Calculated properties

formula & symmetry & theory & Ce(III) luminescence Stokes shift (est.) [eV] & estimated FWHM of each of the two Ce³⁺ emission bands at 300 K [meV] \\
\hline
witherite (barium carbonate) & No. 62 & an estimate of Ce³⁺'s light (r2SCAN+U ΔSCF and a learned potential's force constants) & 0.34 & 232 \\
La3AlO6 & Cmc21 & an estimate of Ce³⁺'s light (r2SCAN+U ΔSCF and a learned potential's force constants) & 0.53 & 301 \\
Li$_8$Ca$_5$MgSi$_4$N$_{12}$ & No. 12 & an estimate of Ce³⁺'s light (PBEsol ΔSCF and a learned potential's force constants) & 0.24 & 198 \\
orthorhombic lanthanum lutetium oxide & - & an estimate of Ce³⁺'s light (r2SCAN+U ΔSCF and a learned potential's force constants) & 0.31 & 219 \\